Calculated properties

Calculations on Pb2HgO2I2 in #12 with r²SCAN+rVV10 yield an electron mass (along b) of 0.43 m_e, an electron mass (normal to the bc plane) of 0.45 m_e and an electron mass (along c) of 0.60 m_e.
Calculations on GaAlBi2 in #160 with r²SCAN+rVV10 yield a shear modulus of 25.4 GPa, a Young's modulus of 64.3 GPa, a Poisson ratio of 0.27, a density of 6.74 g/cm³, a hydrostatic bulk modulus of 45.6 GPa and a universal anisotropy index of 0.55.
Calculations on AuRuF6 in #12 with r²SCAN+rVV10 yield a largest spin moment within a sphere of 1.54 μB.
With r²SCAN+U, we obtain for CoB2O4 in #15 a bulk modulus of 195 GPa.
Calculations on BaLa4Al5 in #123 with r2SCAN yield an electrons per atom (filled shells, Al 3p) of 2.0 and a band centre from the Fermi level (filled shells, Al 3p) of -1.39 eV.
With r²SCAN+rVV10, we obtain for NpHCl6 in #2 a sizes of spin moments (with spin-orbit coupling, Np) of 2.00 μB.
Calculations on Ca3Cu4Sn4 in #71 with r2SCAN yield a reflectance (450 nm) of 46 %, a reflectance (550 nm) of 42 %, a reflectance (633 nm) of 43 % and a reflectance (650 nm) of 42 %.
Calculations on K2BiCu3F12 in #166 with r2SCAN yield a states at Fermi level with spin-orbit coupling of 0.05 per eV per atom.
With r²SCAN+rVV10, we obtain for CsZr6CI14 in #64 an energy of formation of -1.21 eV per atom.
Calculations on La3RuAl in #2 with r2SCAN yield a states at the Fermi level per eV per atom of its element (La 5d) of 0.59, a states at the Fermi level per eV per atom of its element (La 4f) of 0.070, a states at the Fermi level per eV per atom of its element (Ru 4d) of 0.25 and a states at the Fermi level per eV per atom of its element (Al 3p) of 0.27.
Calculations on WNi4Pd3 in #139 with r2SCAN yield a reflectance (450 nm) of 67 %, a reflectance (550 nm) of 67 %, a reflectance (633 nm) of 65 % and a reflectance (650 nm) of 66 %.
With r2SCAN, we obtain for Ti3Al2Sn in #65 a states at the Fermi level per eV per atom of its element (Ti 3d) of 0.89, a states at the Fermi level per eV per atom of its element (Al 3p) of 0.10, a states at the Fermi level per eV per atom of its element (Sn 5s) of 0.005 and a states at the Fermi level per eV per atom of its element (Sn 5p) of 0.094.
Experimentally, BS (rhombohedral r-BS, R-3m) has a bulk modulus of 42.2 GPa (powder, 300 K, synchrotron X-ray diffraction in diamond anvil cell). Calculations on BS in R3m with r²SCAN+rVV10 yield a computed least direct gap slope with log volume of 2.80 eV and a hydrostatic bulk modulus of 32.1 GPa.
Calculations on Sr2SF2 in #164 with r²SCAN shifted to the HSE06 gap yield a refractive index at long wavelengths of 1.77, an electronic permittivity of 3.12, a refractive index at 589 nm of 1.80, a birefringence at long wavelengths of 0.010, a birefringence at 589 nm of 0.010 and a Abbe number of 32.
With HSE06, we obtain for C4H12N2S2Zn in #15 a computed least direct gap of 5.31 eV and a computed band gap with spin-orbit coupling of 5.20 eV.
Calculations on Cs2SiTeSe2 in C2/m with r²SCAN+rVV10 yield an energy of formation of -1.07 eV per atom.
With r2SCAN, we obtain for YZr2Co9 in #160 a volume of 13.7 Å³ per atom.
With r²SCAN + SOC, we obtain for KNaGdTaO5 in #129 a spin magnetisation of 0.62 T.
Calculations on RhIrCuGa in #216 with r2SCAN yield a states at the Fermi level of 0.83 per eV per atom.
With HSE06, we obtain for SrPb2CrF8 in #2 a sizes of the largest moments within atomic spheres (Cr) of 3.08 μB.
With r2SCAN, we obtain for NiPt6Sn in #123 a resistivity times mean free path along worst axis of 15.0 ×10⁻¹⁶ Ω m².
With r2SCAN, we obtain for ZrIn3 in #139 a shear modulus of 49.6 GPa, a Young's modulus of 124 GPa, a Poisson ratio of 0.25, a density of 8.12 g/cm³, a hydrostatic bulk modulus of 84.0 GPa and a universal anisotropy index of 0.11.
With r²SCAN+U, we obtain for BaNd2NiO5 in #71 a bulk modulus of 132 GPa.
Measurements on BaB2O4 (R3c) find a volume of 13.84 Å³/atom (123 K, diffraction). Calculations on BaB2O4 in #60 with r2SCAN yield a volume of 14.1 Å³ per atom.
With r2SCAN, we obtain for Rh2SbO6 in #136 a states at the Fermi level per eV per atom of its element (Rh 4d) of 0.52, a states at the Fermi level per eV per atom of its element (Sb 5s) of 0.002, a states at the Fermi level per eV per atom of its element (Sb 5p) of 0.017 and a states at the Fermi level per eV per atom of its element (O 2p) of 0.13.
With r²SCAN shifted to the HSE06 gap, we obtain for K4BiPu3O12 in #139 a refractive index at long wavelengths of 2.42, an electronic permittivity of 5.85, a refractive index at 589 nm of 2.72, a birefringence at long wavelengths of 0.087, a birefringence at 589 nm of 0.223 and an onset of direct absorption at 1 per μm of 1.80 eV.
Calculations on CuMnCrS4 in #74 with r2SCAN yield an electrons per atom (filled shells, S 3p) of 4.7 and a band centre from the Fermi level (filled shells, S 3p) of -3.75 eV.
With r2SCAN, we obtain for KHfS2F in #11 an electron density of states mass of 2.8 m_e, an effective density of conduction states at 300 K of 1.2e+20 per cm³, a distance to the next conduction band of 0.39 eV, a hole mass of 0.59 m_e, a hole density of states mass of 2.8 m_e and an effective density of valence states at 300 K of 1.2e+20 per cm³.
With r²SCAN shifted to the HSE06 gap, we obtain for Ba2PdIrO6 in #87 a refractive index at 589 nm (across c) of 4.88 and a refractive index at 589 nm (along c) of 2.72.
With HSE06, we obtain for Na2Cr2O7·2H2O in #4 a computed band gap of 4.30 eV.
With r2SCAN, we obtain for Mg13Mn in #12 a states at the Fermi level of 0.40 per eV per atom.
Calculations on Tl3YNp2Te6 in #12 with r²SCAN+rVV10 yield an energy of formation of -1.09 eV per atom.